DFT results

KLi$_6$AsO$_6$ [R$\bar{3}$m] by r2SCAN => atomic volume 9.2 Å³ per atom
Ba3Sr3SSe3Te2 [Cm] by PET-OMAD-S+D3(BJ) (machine-learned potential) => atomic volume 32.5 Å³ per atom
K$_2$HfTeO$_6$ [Fm$\bar{3}$m], +1.2% [001] uniaxial strain by SevenNet-l3i5 (machine-learned potential) => atomic volume 13.3 Å³ per atom
Ti$_4$MoPd$_3$ [P4/mmm] by r²SCAN-L => atomic volume 15.8 Å³ per atom
HfTiSi2C4 [P3m1] by PBEsol => atomic volume 12.2 Å³ per atom
Li$_2$HfN$_2$ [P$\bar{3}$m1] by PBEsol => atomic volume 9.8 Å³ per atom
Rb$_2$CaClI$_3$ [Immm] by PBEsol => atomic volume 42.2 Å³ per atom
ordered AlP$_{0.75}$As$_{0.25}$ [R3m], (0001) in-plane biaxial strain of -1.5% by OFR2 => atomic volume 20.5 Å³ per atom
Ba$_3$Sr$_2$SnS$_6$ [C2] by PBEsol => atomic volume 28.8 Å³ per atom
Fe$_3$PtNi$_2$ [P3m1] by EAM (force field) => atomic volume 11.8 Å³ per atom
fluorite-type BaBr$_2$ by PET-OMAD-S (machine-learned potential) => atomic volume 36.9 Å³ per atom [experiment: BaBr2 (Pnma): volume = 33.90 Å³/atom (diffraction)]
Zn$_3$Ga$_3$Si$_2$TaO$_{14}$ [P321] by SevenNet-0 (machine-learned potential) => atomic volume 11.6 Å³ per atom
SnGeSi$_4$ [P3m1], -1.6% [0001] uniaxial strain by HSE06 => atomic volume 22.5 Å³ per atom
V$_3$Pd$_6$Zn$_2$Cd [Cmmm] by r2SCAN => atomic volume 14.4 Å³ per atom
loellingite FeAs$_2$, 8 GPa by PBEsol => atomic volume 14.1 Å³ per atom [experiment: FeAs2 (Pnnm) at ambient pressure: volume = 15.24 Å³/atom (diffraction)]
HfIr4Al3 [P4/mmm] by MS-B86bl => atomic volume 14.4 Å³ per atom